First-principles data

CdCl$_{2}$ [R$\bar{3}$m, #166], two-dimensional crystal, 3 ML
functional: rev-vdW-DF2
remark: doubtful
orientationally averaged effective hole mass (harmonic average): 4.486 m_0

PdAg3 [Pnnm], (100) surface, 7.5 Å film
functional: PBE
mean nearest-neighbour (NN) spacing: 2.828 Å
separation of the film's two opposite outermost atomic planes: 6.362 Å
shortest interatomic distance: 2.800 Å

Al₂GaInO₆ [Cm], In_Al (q = 0) defect (site 2 of 2), 30-atom supercell, referenced to the pure elements
functional: LDA
formation energy: 4.3 eV

hexagonal CsMgCl$_{3}$ [P6$_{3}$/mmc, #194], Vac$_{\mathrm{Cl}}^{×}$, supercell size: 30 atoms
functional: PBE
average outward relaxation of the first-neighbor shell around the defect: -0.036 Å
maximum host-atom displacement: 0.106 Å

GeSi2 [P1], Al substituting for Ge (next to 1 Ge and 3 Si), 1 in 8
functional: PBEsol
remark: doubtful
substitutional energy: 0.7 eV

ordered WS$_{1.5}$Se$_{0.5}$ [Pm, #6], two-dimensional crystal, 1-layer slab
functional: PBE+D3(BJ)
mean nearest-neighbour (NN) spacing: 2.429 Å
height difference Δz between the highest and lowest atoms: 3.561 Å
length of lattice vector a: 3.190 Å
unit cell dimension b: 11.03 Å

RbSn₂AsBr₂ [P-6m2], neutral Snᵢ, 24-atom supercell, referenced to the pure elements
functional: PBE
remark: doubtful
formation energy: 1.0 eV

Cs$_{3}$TeF [Pm$\bar{3}$m, #221], Vac$_{\mathrm{Te}}^{×}$, 35 atoms per supercell, pure elements as reference
functional: PBE
formation energy: 3.8 eV

SnBiSbTe4, neutral Bi-on-Sb antisite in a sheet, 28-atom cell
functional: LAK
remark: doubtful
E$_{vac}$ − E$_{CBM}$: 4.0 eV

Mg$_{3}$Zn$_{3}$TeSe$_{5}$ [P31m, #157]
functional: AM05
orientationally averaged effective hole mass (harmonic average): 0.349 m_0
energy of mixing ΔE$_{mix}$ (reference states: MgZnTe$_{2}$ and MgZnSe$_{2}$, both in space group P3m1): -10.38 meV atom⁻¹

matlockite-type BaFCl [P4/nmm, #129], Vac$_{\mathrm{Cl}}^{×}$, 24 atoms per supercell, pure elements as reference
functional: r2SCAN
remark: doubtful: it includes the strain energy of another functional's geometry
formation energy: 4.9 eV

MoFePt$_{2}$ [P4/mmm, #123], (110) slab, 3.8 Å slab
functional: PBEsol
DOS within ~0.2 eV of E$_{F}$: 0.879 states/eV per atom
maximum spin magnetic moment on a single atom: 2.985 μB

GaBNP [P$\bar{6}$m2, #187], C$_{\mathrm{N}}$, 1 of 9 replaced
functional: RPBE+D3
total spin magnetic moment of the cell: 1 μB
maximum spin magnetic moment on a single atom: 0.219 μB

Mg$_{3}$ZnSiGeO$_{8}$ [P3m1, #156]
functional: MACE-MPA-0+D3(BJ) (machine-learned potential)
polycrystalline shear wave velocity: 3.304 km s⁻¹
θ$_{D}$^el: 497.8 K

CdTe, (110) slab, 11.7 Å slab
functional: PBE
mean nearest-neighbour (NN) spacing: 2.826 Å
separation of the film's two opposite outermost atomic planes: 9.780 Å
shortest interatomic distance: 2.804 Å

Nb4As3P [C2]
functional: PBE
average distance between Nb and its 6 nearest neighbours: 2.613 Å

InTe [I4/mcm, #140], Vac$_{\mathrm{In}}^{×}$ (10-fold site), in the indium-rich limit, using a cell of 32 atoms
functional: LDA
formation energy: 0.3 eV

ordered W$_{0.5}$Mo$_{0.5}$Te$_{2}$ [Pmn2$_{1}$, #31], two-dimensional crystal, 2 ML
functional: PBE+D3(BJ)
work function: 4.4 eV

BeCdSn$_{2}$P$_{4}$ [I$\bar{4}$, #82], (100) slab, 5.7 Å slab
functional: PBE
surface energy per unit area: 0.6 J m-2

Mg$_{2}$ZnO$_{3}$ [P$\bar{3}$m1, #164]
functional: HSE06@PBE
theoretical direct gap E$_{g}$,dir: 5.392 eV

RbBaI$_{3}$ [Pnma, #62]
functional: PBEsol
ρ: 4.433 g/cm³
mean nearest-neighbour (NN) spacing: 3.458 Å
length of lattice vector a: 9.088 Å
unit cell dimension b: 5.136 Å
unit-cell parameter c: 19.37 Å
average distance between Rb and its 8 nearest neighbours: 3.778 Å

Heusler TiRu2Al [Fm-3m], (110) surface, 17.0 Å film
functional: MACE-MPA-0 (machine-learned potential)
surface energy per unit area: 2.5 J m-2

CoAgIr [Imm2], (100) surface, 4.0 Å film
functional: PBE
work function: 3.8 eV

ordered Sn$_{0.25}$Si$_{0.25}$Ge$_{0.5}$ [P3m1, #156]
functional: PBE
DOS within ~0.4 eV of E$_{F}$: 0.110 states/eV per atom

ordered W$_{0.75}$Mo$_{0.25}$S$_{2}$ [Imm2, #44], Fe$_{\mathrm{Mo}}$, 1 of 4 replaced
functional: r²SCAN+rVV10
total spin magnetic moment of the cell: 2 μB
maximum spin magnetic moment on a single atom: 1.503 μB

monoclinic ZrO$_{2}$, (010) slab, 5.2 Å slab
functional: LDA
remark: doubtful: the cell's symmetry or starting geometry may have kept it from a lower structure
theoretical band gap E$_{g}$: 2.2 eV
lab value: bulk ZrO2 (P21/c): band gap = 5.5 eV

CoPd [Pmmn, #59], (100) slab, 7.9 Å slab
functional: PBEsol
net spin moment: 1.1 μ_B/atom

Mg$_{2}$TiSn$_{3}$O$_{10}$ [Cm, #8]
functional: LDA
energy of mixing ΔE$_{mix}$ (reference states: MgTi$_{2}$O$_{5}$ and MgSn$_{2}$O$_{5}$, both in space group Cmcm): 21.59 meV atom⁻¹

In$_{2}$GaP$_{3}$ [Imm2, #44], (100) slab, 6.0 Å slab
functional: PBE+D3(BJ)
E$_{vac}$ − E$_{CBM}$: 4.6 eV

CSi$_{3}$ [P3m1, #156], B$_{\mathrm{Si}}$ (next to 1 C), 1 of 27 replaced
functional: PBEsol
DOS within ~0.4 eV of E$_{F}$: 0.214 states/eV per atom

ScCl$_{3}$ [R$\bar{3}$, #148], two-dimensional crystal, 2 ML
functional: PBE+D3(BJ)
electron effective mass m*: 2.25 m_0

tetragonal SrC$_{2}$ [I4/mmm, #139], (110) slab, 8.7 Å slab
functional: PBE
theoretical band gap E$_{g}$: 1.8 eV